Computed values

Within MS-PBEl, rhombohedral calcium yttrium titanium oxide CaY2TiO6 in R3 is found to have an energy of formation of -3.3 eV per atom.
orthorhombic indium aluminum arsenide InAl2As3 in Imm2 (-3.6% (001) biaxial strain) was studied in r2SCAN, where its volume equals 24 Å³ per atom.
Within PET-OMAD-S+D3(BJ) (machine-learned potential), monoclinic Te4AsP3Se2 in Cm is found to have a shear modulus (Hill average) of 26.18 GPa, a Young's modulus (Hill average) of 67.72 GPa, a highest zone-centre vibration of the computed cell of 309.0 cm⁻¹ and a Poisson's ratio (Hill average) of 0.293.
orthorhombic rubidium nickel hydride RbNiH in Cmcm was studied in PBEsol+SOC, where its net moment equals 0.0 μB per atom.
orthorhombic lanthanum silver oxide LaAgO3 in Ama2 was studied in LDA, where its energy of formation equals -2.2 eV per atom.
Measurements on Cd5SeTe4 (alloy, F-43m) find a band gap of 1.43 eV (photoluminescence). Within HSE06, rhombohedral Cd5SeTe4 in R3m is found to have a calculated band gap of 1.2 eV.
trigonal scandium aluminum tungsten oxide ScAlWO6 in P-31c was studied in PBEsol, where its bulk modulus equals 201 GPa.
monoclinic scandium aluminum gallium silicide Sc6AlGaSi4 in C2/m (+1.6% (001) biaxial strain) was studied in PET-OMAD-S (machine-learned potential), where its energy relative to the unstrained cell equals 6.434 meV/atom and its mean in-plane stress, positive in tension equals 3.408 GPa.
Within HSE06, cubic Hf-Zr-Mn compound HfZrMn4 in F-43m is found to have a calculated band gap of 0.0 eV.
Within r2SCAN, tetragonal cobalt silicide CoSi2 in I4/mcm (pressure: 4.5 GPa) is found to have a change in volume of -2.184 %.
Within M06-SX, rhombohedral LaSrAsS in R3m (+1.8% [11-20]/[0001] shear strain) is found to have a calculated smallest direct gap of 1.712 eV.
Within r2SCAN, monoclinic Li2HF in C2/m is found to have a calculated band gap of 5.7 eV.
Within PBEsol, CsRb3S2 in P-4m2 is found to have an elastic Debye temperature of 147.5 K.
Within PBEsol, rhombohedral sodium indium chloride Na3InCl6 in R-3 is found to have an energy of formation of -1.6 eV per atom.
Within r2SCAN, NiPt3Cu8 in P-3m1 is found to have a density of 12.73 g/cm³, a mean distance to the nearest neighbour of 2.540 Å, a lattice constant a of 5.258 Å, a lattice constant c of 6.280 Å and a mean distance from the Pt site to its 12 nearest neighbours of 2.633 Å.
trigonal CuNb2CS2 in P3m1 was studied in SevenNet-0 (machine-learned potential) (remark: without LO-TO splitting), where its top optical phonon equals 439 cm⁻¹.